Calculated properties

formula; space group; system; method; remark; result; observed
CrB-type calcium monosilicide; #63; P = 8 GPa; r²SCAN; -; "electronic density of states near the Fermi level (within about 0.2 eV) 0.366 states/eV per atom; direction-averaged Drude plasma frequency 2.871 eV; direction-averaged resistivity scaling figure of merit (ρ0λ) 27.66 10⁻¹⁶ Ω m²"; -
rock-salt barium sulfide; #225; -; PBEsol; without LO-TO splitting; highest Γ-point phonon frequency 145 cm-1; highest zone-centre phonon = 150 cm⁻¹ (infrared reflection TO mode)